formula  space group  system  functional  remark  calculated band gap [eV]  expt.
Sn2In3Ag3Cu4  R3m  constrained to the Au4Ag3In3Sn2 lattice  r2SCAN meta-GGA  -  0.0  -
ordered Hf2.5Zr0.5ZnO  Amm2  under an applied pressure of 4 GPa  r2SCAN+SOC  -  0.0  -
FeTlSe2  C2/m  under uniaxial strain of -1% in the [010] direction  HSE06 hybrid DFT  not the ground state; doubtful  0.0  unstrained FeTlSe2 (C2/m): band gap 0.68 eV (electrical conductivity vs temperature)
aluminum arsenide  -  -  DFT-LDA  -  1.4  band gap 2.16 eV
ZnPtSn  F-43m  -  HSE06 hybrid DFT  -  0.0  -
bismuth tantalate  Cmc21  -  r2SCAN+rVV10  -  3.1  BiTaO4 (phase not stated): band gap 2.6 eV
K4Cd4As2BiSb  I4mm  (110) biaxial strain, ε∥ = -3.6%, ε⊥ = 0  HSEsol  -  0.5  -
Pt6PdFe2  C2/m  -  DFT (PBEsol)  -  0.0  -
NiCrCaAs2  I-4m2  magnetic ordering: 120° spiral  DFT (PBEsol)  -  0.0  -
CsSnS3  P-1  -  DFT-LDA  -  1.5  band gap 2.44 eV (triclinic)
tungsten trisulfide  Pm-3m  under uniaxial strain of -0.5% in the [111] direction  rSCAN  -  0.0  -
Zr5Sc  Cm  under an applied pressure of 1 GPa  r2SCAN meta-GGA  -  0.0  -